Computed values

Q: What does DFT (r2SCAN) give for YScAu4Ga2 (R-3m)?
A: The volume is 19 Å³/atom.

Q: What does DFT (r2SCAN) give for Li3BiMg2O6 (C2/m)?
A: The volume is 10 Å³/atom.

Task: estimate the DFT (r2SCAN) result for V4Fe2N (Fd-3m).
Answer: volume 11 Å³/atom

Q: What does DFT (r2SCAN) give for Li2TcF6 (P4_2/mnm)?
A: The volume is 11 Å³/atom.

Q: What does r²SCAN+rVV10 give for C18H20CuN2O10S2 (P-1)?
A: The volume is 10 Å³/atom.

Task: estimate the DFT (r2SCAN) result for Sc4Cr2Si3C3 (C2/c).
Answer: volume 14 Å³/atom

Q: What does DFT (r2SCAN) give for Sc4SnC2S (P-6m2)?
A: The volume is 17 Å³/atom.

Task: estimate the DFT (r2SCAN) result for MgAg9Ga2 (P4/mmm).
Answer: volume 17 Å³/atom

Task: estimate the DFT (r2SCAN) result for CrPt12In3 (P4/mmm).
Answer: volume 16 Å³/atom

Q: What does r²SCAN+rVV10 give for K3NaHf2Se6 (C2/m)?
A: The volume is 26 Å³/atom.

Task: estimate the DFT (r2SCAN) result for ZrPd6Cu5 (Cmmm).
Answer: volume 14 Å³/atom

Task: estimate the r²SCAN+rVV10 result for tantalum oxide dichloride (C2/m).
Answer: volume 20 Å³/atom

Q: What does DFT (r2SCAN) give for Mg2CoSi2 (C2/m)?
A: The volume is 16 Å³/atom.

Task: estimate the DFT (r2SCAN) result for Pt2Cu5Au (I4/mmm).
Answer: volume 13 Å³/atom

Q: What does r²SCAN+rVV10 give for C6H20N2O9Pt (P-1)?
A: The volume is 8 Å³/atom.
Experimentally, it has a volume of 8.39 Å³/atom (100 K, diffraction).

Q: What does DFT (r2SCAN) give for Cu6Au12Ge (R-3)?
A: The volume is 16 Å³/atom.